DFT (PBEsol) run on HfZrN2 [P-3m1], Ti atom occupying a Hf lattice site, site fraction 1/8 finished: DOS near E_F (about ±0.4 eV) = 0.268 states/eV per atom
HSE06@PBE run on GaP(110) surface, t_film = 9.7 Å finished: E_vac − E_VBM = 5.77 eV [expt.: ionisation energy 6.01 eV ((110) face)]
PET-OMAD-S (machine-learned potential) run on AuHgTeI [Pmma] finished: average volume per atom = 32.2 Å³/atom
DFT (PBE) run on TaSi2 [Fddd], (001) surface, 6.5 Å film finished: work function Φ = 4.24 eV [expt.: TaSi2 (P6422): work function 4.75 eV]
HSE06+D3(BJ) run on CdHgSSe(11-20) surface [R3m], t_film = 8.6 Å finished: calculated direct gap E_g,dir = 1.886 eV
DFT (PBE) run on AgInAsI(11-20) surface [R3m], t_film = 6.5 Å (remark: doubtful: it includes the strain energy of another functional's geometry) finished: surface energy σ = 0.22 J/m^2
DFT (PBEsol) run on Pd6GeSi2(10-10) surface [P-62m], t_film = 17.0 Å finished: surface energy σ = 1.70 J/m^2
r2SCAN meta-GGA run on CdZnS2 [P3m1], Br atom occupying a S lattice site (next to 1 Cd and 3 Zn), site fraction 1/18 finished: substitution energy = 1.56 eV
DFT (PBEsol) run on In2PAs [P3m1] finished: average volume per atom = 26.7 Å³/atom
SevenNet-l3i5 (machine-learned potential) run on Ir9Ag2Cu [Pm] finished: incompressibility = 232 GPa
r2SCAN+D3(BJ) run on In2TeS, nanosheet finished: calculated band gap = 1.78 eV
DFT (PBEsol) run on Nb2RhGa [Pmmm], (110) surface, 11.6 Å film finished: work function Φ = 4.74 eV
PBE+D3(BJ) run on BiSb3Se3Te3 [Cm], nanosheet, 1-layer slab (remark: doubtful) finished: EA = 4.27 eV
DFT (PBE) run on InCu2Sb [P-6m2], (11-20) surface, 8.4 Å film finished: average distance from each atom to its closest neighbor = 2.607 angstrom, separation of the film's two opposite outermost atomic planes = 6.459 angstrom, shortest interatomic distance = 2.490 angstrom
DFT (PBE) run on pyrite IrO2(001) surface, t_film = 12.2 Å (remark: doubtful: it includes the strain energy of another functional's geometry) finished: surface energy σ = 1.86 J/m^2
DFT (PBE) run on ScAlO3 [R3c] (remark: doubtful) finished: CBM effective mass = 2.91 m₀